Q: What does DFT (PBEsol) give for Ta5CN4 (space group No. 166) (at 4.5 GPa)?
A: The near-Fermi-level density of states (DOS, window half-width ≈ 0.2 eV) is 0.369 states/eV per atom.

Q: What does PET-OMAD-S+D3(BJ) (machine-learned potential) give for CO2 (space group Pa-3) (at 1.5 GPa)?
A: The mean atomic volume is 12.7 A^3/atom.
When CO2 (Pa-3) at ambient pressure is measured, the volume is 14.82 Å³/atom (150 K, diffraction).

Q: What does MS-B86bl give for ZrAu4 (space group No. 87) (+2% biaxial strain in the (001) plane, other dimensions held)?
A: The near-Fermi-level density of states (DOS, window half-width ≈ 0.2 eV) is 0.348 states/eV per atom.

Task: estimate the MACE-MPA-0 (machine-learned potential) result for Ru2Al2Co (space group No. 160).
Answer: elastic stiffness coefficient c44 67.56 GPa, polycrystalline Poisson's ratio ν (Hill average) 0.293, isotropic aggregate VP 6.134 km s⁻¹, vt (polycrystal) 3.318 km s⁻¹ and elastic Debye temperature θD 460.4 K

Q: What does DFT (PBEsol) give for Ni2Ru (space group No. 10)?
A: The total magnetic moment per atom is 0.07 Bohr magnetons per atom.

Task: estimate the r²SCANh result for SrGe5Te6 (space group No. 12).
Answer: calculated lowest direct band-gap energy E_dir 1.230 eV

Q: What does MS-B86bl give for PdCo3GeSi3 (space group No. 146)?
A: The near-Fermi-level density of states (DOS, window half-width ≈ 0.2 eV) is 0.433 states/eV per atom.

Task: estimate the r2SCAN meta-GGA result for GaInCr2O8 (space group No. 164) (remark: without LO-TO splitting).
Answer: highest Γ-point phonon frequency 1027 1/cm

Task: estimate the DFT (PBEsol) result for MnCo2Ge (space group No. 225) (+1.6% biaxial strain in the (001) plane) (remark: doubtful: two programs disagree under PBEsol).
Answer: refractive index at 589 nm 4.502 and extinction coefficient k at 589 nm 3.639

Task: estimate the r2SCAN meta-GGA result for rock-salt ZnTe (space group Fm-3m).
Answer: formation energy -0.23 eV/atom
Experiment gives ZnTe (zincblende, F-43m) a formation enthalpy of -119.2 kJ/mol, or -0.6177 eV/atom (298 K).

Q: What does DFT (PBEsol) give for Cr4Al11 (space group No. 2) (at 8 GPa)?
A: The calculated band gap is 0.00 eV.

Q: What does HSE06 hybrid DFT give for Ba4Mg3Zn (space group No. 123)?
A: The formation energy is -0.08 eV/atom.

Q: What does DFT (PBEsol) give for Rh6PdCu (space group No. 12) (C2/m order with 50% unlike pairs) (remark: doubtful: the average over energy may be far from the value at the Fermi level itself, and can even change the other way)?
A: The near-Fermi-level density of states (DOS, window half-width ≈ 0.4 eV) is 1.341 states/eV per atom.

Q: What does rev-vdW-DF2 give for In2Ga2SSe3 (space group No. 6) (-1.2% biaxial strain in the (001) plane)?
A: The hole effective mass (harmonic mean over directions) is 0.216 mₑ, the E(ε) − E(0) is 2.272 meV per atom and the average in-plane stress (tensile positive) is -1.097 GPa.

Task: estimate the LDA+SOC result for Sc2TiGe (space group Cmcm) (on the lattice of TiNb2Ge).
Answer: total magnetic moment per atom 0.34 Bohr magnetons per atom

Task: estimate the SCAN result for ZrRuSi (space group No. 189).
Answer: near-Fermi-level density of states (DOS, window half-width ≈ 0.2 eV) 0.420 states/eV per atom

Task: estimate the r²SCAN+rVV10 result for Pb3Sb2O8 (space group No. 12).
Answer: calculated band gap 2.28 eV

Q: What does r2SCAN meta-GGA give for In2F3 (space group No. 12) (-0.75% biaxial strain in the (001) plane)?
A: The E(ε) − E(0) is 0.727 meV per atom and the average in-plane stress (tensile positive) is -0.543 GPa.

Q: What does DFT-LDA give for WHfTe4 (space group Cm) (on the lattice of WVTe4)?
A: The near-Fermi-level density of states (DOS, window half-width ≈ 0.2 eV) is 0.583 states/eV per atom.

Q: What does SevenNet-0 (machine-learned potential) give for Al2SSe2 (space group No. 109) (-2.4% uniaxial strain along [110])?
A: The mean atomic volume is 27.8 A^3/atom.

Q: What does DFT (PBEsol) give for Mn2Fe3Pd2Ni3 (space group No. 123)?
A: The softest optical mode frequency at q = 0 (negative if unstable) is 63.83 1/cm.

Task: estimate the DFT (PBEsol) result for TaWIrRh5 (space group Amm2).
Answer: mean atomic volume 14.1 A^3/atom

Q: What does DFT (PBEsol) give for LaPt2Zn2 (space group No. 139) (remark: without LO-TO splitting)?
A: The highest Γ-point phonon frequency is 185 1/cm.

Task: estimate the PET-OMat-S (machine-learned potential) result for Co3NiS6 (space group No. 148).
Answer: shear modulus (VRH average) 42.91 GPa, polycrystalline Young's modulus (Hill) 109.3 GPa, elastic stiffness coefficient c11 173.3 GPa, elastic stiffness coefficient c12 63.87 GPa, elastic stiffness coefficient c13 49.03 GPa and elastic stiffness coefficient c33 93.13 GPa